Calculated properties

Within HISS, a slab model of the (100) surface of RuRh4Pt4 (approximately 8 Å thick, indexed in the ordered unit cell, with Ni on the outermost Pt sites) is found to have a WF of 4.14 eV. Within v2-sregTM, a neutral Zr-on-Pt antisite (ZrPt) in ZrPtGa (space group #194) (36-atom supercell) is found to have a mean density of states in a window of roughly ±0.4 eV centred on EF of 0.588 states/eV per atom. Within SevenNet-l3i5+D3(BJ) (machine-learned potential), Lu4SiCCl4 (space group #10) is found to have a mean atomic volume of 22.0 Å3/atom. Within r²SCAN, Na2Li2ZrO4 (space group #12) is found to have an electron effective mass m* of 0.66 m0. Within HSE, Pd2In(110) (space group #12) (14.7 Å slab) is found to have a mean density of states in a window of roughly ±0.2 eV centred on EF of 0.256 states/eV per atom. A neutral vacancy on the C sublattice (VC) in HfZrCGe (space group #187) (32-atom supercell, referenced to the pure elements) was studied in DFT-LDA (remark: doubtful: it includes the strain energy of another functional's geometry), where its formation enthalpy equals 3.30 eV. Ag4Cu3(100) (space group #12) (9.4 Å slab) was studied in GGA-PBEsol, where its WF equals 4.51 eV. The (101) surface of RuNi8 (space group I4/mmm) (12.7 Å film) was studied in HSEsol, where its calculated energy gap equals 0.00 eV. A neutral Ti-on-Hf antisite in HfZrTi3N5 (space group R3m) (40-atom cell) was studied in r2SCAN+D3(BJ)-ATM+SOC, where its mean density of states in a window of roughly ±0.4 eV centred on EF equals 0.395 states/eV per atom. Within r²SCAN, the neutral Y self-interstitial (Y_{i}) in Y8CSe3S4 (space group #166) (32-atom supercell) is found to have a mean density of states in a window of roughly ±0.4 eV centred on EF of 0.391 states/eV per atom. Within HSE06+SOC, monoclinic arsenic triselenide is found to have a calculated largest gap near EF of 2.079 eV and a calculated energy gap between occupied and unoccupied states of 2.079 eV. Measurements on As2Se3 (P21/c) find a band gap of 1.8 eV. Within GGA-PBEsol, IrCo3Ni2(11-20) (space group #156) (6.4 Å slab) is found to have a mean nearest-neighbour distance of 2.381 Å, a z_max − z_min of the slab's atomic positions of 5.162 Å and a minimum interatomic distance of 2.325 Å. A neutral Pt-on-Si antisite (PtSi) (9-fold site) in Pt2NiSi4 (space group #166) (28-atom supercell, referenced to the pure elements) was studied in rev-vdW-DF2 (remark: doubtful: it includes the strain energy of another functional's geometry), where its formation enthalpy equals 0.39 eV. Neutral N in an interstitial position (N_{i}) in Be2Hf (space group #191) (supercell of 36 atoms, under hafnium-rich conditions) was studied in PET-MAD-S 1.6 (machine-learned potential), where its formation enthalpy equals -1.88 eV. Within r2SCAN+D3(BJ), a 2D slab of WSTe (space group #160) (2 layers thick) is found to have a directionally averaged hole effective mass (harmonic mean) of 0.478 m0. A neutral vacancy on the Au sublattice (VAu) in Ba2Au (space group #140) (24-atom supercell) was studied in GGA-PBEsol, where its mean density of states in a window of roughly ±0.4 eV centred on EF equals 1.074 states/eV per atom. Cl-site S (SCl) in dicesium hexachloroplutonate (space group #164) (1 in every 18 substituted) was studied in r²SCAN (remark: doubtful: the cells may be in different spin or electronic states, so their differences needn't come from the stated change), where its maximum atom-resolved spin moment equals 4.102 μ_B. Ge-site As (AsGe) in GeSi5 (space group #6) (1 in every 8 substituted) was studied in GGA-PBEsol (remark: doubtful), where its substitution energy E_sub equals 0.36 eV. A neutral Mg vacancy in Li2MgSi (space group F-43m) (64-atom cell) was studied in DFT-LDA (remark: doubtful: the moment doesn't fit the electron count, so bands are partly filled on this k-mesh), where its total magnetic moment per cell equals 1.707 μ_B and its maximum atom-resolved spin moment equals 0.037 μ_B. WMoS4 (space group #187) was studied in HSE12, where its calculated largest gap near EF equals 1.511 eV and its calculated energy gap between occupied and unoccupied states equals 1.511 eV. When WMoS4 (alloy, P63/mmc) is measured, the band gap is 1.4 eV (photoluminescence at ambient conditions). Within HSE, CuAsSe(100) (space group #62) (17.4 Å slab) (remark: doubtful) is found to have an electron affinity of 4.47 eV. The (11-20) surface of SrCoO6At (space group P312) (5.2 Å film) was studied in HSE, where its mean nearest-neighbour distance equals 1.856 Å, its z_max − z_min of the slab's atomic positions equals 4.327 Å and its minimum interatomic distance equals 1.628 Å. The (110) surface of Rb2NaCrF6 (space group Fm-3m) (5.9 Å film) was studied in HSE, where its ionization energy equals 6.71 eV. Substitutional F (FSi) (site 2 of 3) in open-framework silicon (Si24) (1 in every 36 substituted) was studied in SevenNet-l3i5 (machine-learned potential), where its substitution energy E_sub equals -1.39 eV. Al-site Co (CoAl) in Pt2CuAl (space group #123) (1 in every 8 substituted) was studied in GGA-PBEsol, where its mean density of states in a window of roughly ±0.4 eV centred on EF equals 0.370 states/eV per atom, its spin polarisation in the vicinity of the Fermi level equals -31.19 %, its total magnetic moment per cell equals 2.614 μ_B and its maximum atom-resolved spin moment equals 2.006 μ_B. Within GGA-PBEsol, Ti3Mo2C5 (space group #12) is found to have a ΔEf of -0.63 eV/atom. Within SevenNet-l3i5 (machine-learned potential), TlHgInBr5Cl (space group #1) is found to have a VRH shear modulus G of 3.97 GPa, an E_Hill of 10.49 GPa, an ω_max(Γ) of the simulation cell of 249.5 cm^-1, a VRH Poisson's ratio of 0.320, a polycrystalline P-wave velocity of 1.770 km/s and a speed of sound (shear waves, polycrystal) of 0.911 km/s. V2FeS4 (space group #6) was studied in PET-OMat-S (machine-learned potential), where its mean atomic volume equals 16.3 Å3/atom. Within r²SCAN, Cs2PdH4 (space group #136) is found to have a mean atomic volume of 24.5 Å3/atom. Hg-site Mn (MnHg) in zinc blende mercury selenide (space group #216) (1 in every 16 substituted) was studied in PBEsol+DMFT, where its largest long-lived d-shell local moment in the paramagnetic state equals 4.784 μ_B and its largest instantaneous d-shell magnetic moment equals 4.808 μ_B. Within optPBE-vdW, a (100) film of Pd2Au2Bi (about 14 Å thick (on the ordered crystal's own axes), with Ag for the outermost Au) is found to have a calculated energy gap of 0.00 eV. RhCo(100) (space group #141) (5.4 Å slab) was studied in r²SCAN, where its mean density of states in a window of roughly ±0.2 eV centred on EF equals 1.039 states/eV per atom, its spin polarisation in the vicinity of the Fermi level equals -54.33 % and its maximum atom-resolved spin moment equals 2.212 μ_B.